Simulation summary

formula & symmetry & case & functional & remark & result & expt. \\
\hline
Zr3Fe2Cu2P4 & P-3m1 & Hf substituting for Zr (next to 6 Cu and 6 P), 1 in 9 & r2SCAN meta-GGA & - & lattice constant a 3.726 Å; lattice constant c 13.35 Å; mean distance from the doped site to its 12 nearest neighbours 2.825 Å; change in volume per atom -0.282 % & - \\
Si6C & I-4m2 & - & r2SCAN meta-GGA & - & lattice constant a 3.631 Å; lattice constant c 35.92 Å & - \\
SnGe7 & Pm & P substituting for Ge (site 14 of 14), 7.14% P & r2SCAN meta-GGA & - & lattice constant a 7.089 Å; lattice constant b 4.130 Å; lattice constant c 13.27 Å; mean distance from the doped site to its 4 nearest neighbours 2.463 Å; change in volume per atom -0.124 % & - \\
NaC$_{4}$N$_{3}$ & P$\bar{1}$ & B$_\text{C}$ center (site 2 of 4), doped with 12.5% boron & r2SCAN meta-GGA & - & lattice constant a 3.441 Å; lattice constant b 8.166 Å; lattice constant c 8.992 Å; mean distance from the doped site to its nearest neighbour 1.276 Å; change in volume per atom -0.543 % & - \\
Mg$_{2}$PdNi & P4/mmm & Sn$_\text{Mg}$ center, 1-in-16 replacement & r2SCAN meta-GGA & - & lattice constant a 4.240 Å; lattice constant c 3.307 Å; mean distance from the doped site to its 12 nearest neighbours 2.795 Å; change in volume per atom 0.786 % & - \\
Ba$_{2}$MgF$_{6}$ & P$\bar{3}$m1 & H$_\text{F}$ center, 1-in-18 replacement & HSE06 hybrid DFT & - & lattice constant a 5.771 Å; lattice constant c 4.501 Å; mean distance from the doped site to its nearest neighbour 1.956 Å; change in volume per atom -0.063 % & - \\
MgMnIn4Se8 & R3m & - & r2SCAN meta-GGA & not the ground state & lattice constant a 8.027 Å; lattice constant c 19.47 Å & - \\
CaY2HfP4 & P2/m & - & r2SCAN meta-GGA & - & lattice constant a 6.792 Å; lattice constant b 3.940 Å; lattice constant c 6.877 Å & - \\
Nb3S4 & P63/m & Ir substituting for Nb, 1 in 12 & r2SCAN meta-GGA & - & lattice constant a 9.685 Å; lattice constant c 3.387 Å; mean distance from the doped site to its 8 nearest neighbours 2.629 Å; change in volume per atom 0.715 % & - \\
Sn2Ge11Si3 & Pm & In substituting for Ge (site 7 of 11), 1 in 22 & r2SCAN meta-GGA & - & lattice constant a 7.043 Å; lattice constant b 4.087 Å; lattice constant c 13.56 Å; mean distance from the doped site to its 4 nearest neighbours 2.598 Å; change in volume per atom 1.391 % & - \\
Ca2CdSb2 & Pnma & - & GGA-PBEsol & - & lattice constant a 7.137 Å; lattice constant b 4.597 Å; lattice constant c 17.36 Å; density 5.085 g/cm³; mean distance to the nearest neighbour 2.964 Å; shortest distance between two atoms 2.828 Å & a = 7.254, b = 4.603, c = 17.521 Å (120 K, diffraction, on the paper's own axes) \\
TiSe & P-6m2 & - & r2SCAN meta-GGA & - & lattice constant a 3.418 Å; lattice constant c 3.380 Å & - \\
Co2AuSi4 & R-3m & Ge substituting for Si (10-fold site), 1 in 16 & r2SCAN meta-GGA & - & lattice constant a 3.685 Å; lattice constant c 24.78 Å; mean distance from the doped site to its 10 nearest neighbours 2.535 Å; change in volume per atom 0.770 % & - \\
DyPdBi & F$\bar{4}$3m & Cu$_\text{Pd}$ center, 1-in-8 replacement & GGA-PBEsol & - & lattice constant a 6.642 Å; mean distance from the doped site to its 8 nearest neighbours 2.868 Å; change in volume per atom -0.272 % & - \\
ZnIn$_{2}$ & Fm$\bar{3}$m & - & r2SCAN meta-GGA & - & lattice constant a 6.542 Å & - \\
C15 TaV$_{2}$ & - & Sc$_\text{Ta}$ center, 1-in-8 replacement & r2SCAN meta-GGA & - & lattice constant a 7.131 Å; mean distance from the doped site to its 16 nearest neighbours 3.035 Å; change in volume per atom 1.254 % & - \\
BaLa$_{2}$S$_{4}$ & I$\bar{4}$2d & Sb$_\text{S}$ center, 1-in-16 replacement & r2SCAN meta-GGA & - & lattice constant a 9.031 Å; lattice constant c 9.041 Å; mean distance from the doped site to its 8 nearest neighbours 3.239 Å; change in volume per atom 2.335 % & - \\
Nb$_{3}$Si$_{2}$ & P4/mbm & Sn$_\text{Nb}$ center (4-fold site), 1-in-18 replacement & r2SCAN meta-GGA & - & lattice constant a 6.751 Å; lattice constant c 3.493 Å; mean distance from the doped site to its 4 nearest neighbours 2.730 Å; change in volume per atom 0.246 % & - \\
CsFeF3 & Pm-3m & - & r2SCAN meta-GGA & - & lattice constant a 4.246 Å & a = 4.283 Å (3C perovskite, X-ray diffraction) \\
Ba2InTaO6 & Fm-3m & - & HSE06 hybrid DFT & - & lattice constant a 8.290 Å & a = 8.296 Å \\
D022 NbAl$_{3}$ & - & Re$_\text{Nb}$ center, 1-in-9 replacement & r2SCAN meta-GGA & - & lattice constant a 3.828 Å; lattice constant c 8.513 Å; mean distance from the doped site to its 12 nearest neighbours 2.797 Å; change in volume per atom -1.059 % & - \\
Ba2NH & P-3m1 & C substituting for N, 1 in 9 & r2SCAN meta-GGA & - & lattice constant a 3.927 Å; lattice constant c 6.943 Å; mean distance from the doped site to its 6 nearest neighbours 2.812 Å; change in volume per atom 0.835 % & - \\
C15 TiCo$_{2}$ & - & Sn$_\text{Co}$ center, 1-in-16 replacement & r2SCAN meta-GGA & - & lattice constant a 6.669 Å; mean distance from the doped site to its 6 nearest neighbours 2.461 Å; change in volume per atom 4.216 % & - \\
Ba3W2O9 & R-3c & Rh substituting for W, 1 in 4 & GGA-PBEsol & - & lattice constant a 10.03 Å; lattice constant c 13.85 Å; mean distance from the doped site to its 3 nearest neighbours 1.849 Å; change in volume per atom -0.947 % & - \\